First-principles data

CaMg2Bi2 (space group P-3m1), [0001] axis strained uniaxially by +1.5% by LDA => calculated bandgap 0.7 eV
Pt3Ni4 (space group Cm), NSP calculation by PBE => lattice parameter a 8.350 Å, b-axis length 3.740 Å, unit cell dimension c 5.884 Å, density ρ 14.97 g/cc, mean nearest-neighbour distance 2.561 Å
ZrSiGe2 (space group P3m1) by LDA => electronic density of states near the Fermi level (within about 0.2 eV) 0.492 states/eV per atom, mean Fermi speed 2.080 10⁵ m/s
InGa2P3 (space group P3m1), +0.5% biaxial strain in the (0001) plane by GLLB-SC => direction-averaged hole mass mh (harmonic mean) 0.246 m_0
AuCu2AsTe4 (space group P-42m) by PBE => electronic density of states near the Fermi level (within about 0.2 eV) 0.571 states/eV per atom
MnP-type nickel germanide, -1% (010) biaxial strain by r2SCAN => electronic density of states near the Fermi level (within about 0.2 eV) 0.291 states/eV per atom
W3Mo2 (space group Fmmm), -1.2% (100) biaxial strain by TPSS => electronic density of states near the Fermi level (within about 0.2 eV) 0.492 states/eV per atom
alpha-WB (space group I41/amd), -3% uniaxial strain along [110] by SevenNet-0 (machine-learned potential) => volume per atom 11 Å3/atom; vs observed: unstrained WB (I41/amd): volume 10.27 Å³/atom (diffraction)
La2ScGaO6 (space group P4/mmm) by MACE-MPA-0 (machine-learned potential) => lowest optical phonon frequency at Γ (imaginary shown as negative) -114.6 1/cm
ZrSiC2 (space group P63mc) by LAK => average electron effective mass 0.26 m_0
SnGe (space group I-4m2), at p = 2 GPa by LDA => electronic density of states near the Fermi level (within about 0.2 eV) 0.407 states/eV per atom, mean Fermi speed 13.05 10⁵ m/s
SiGe5N8 (space group Pm), -0.75% (010) biaxial strain by HSE06@PBE => calculated bandgap 4.2 eV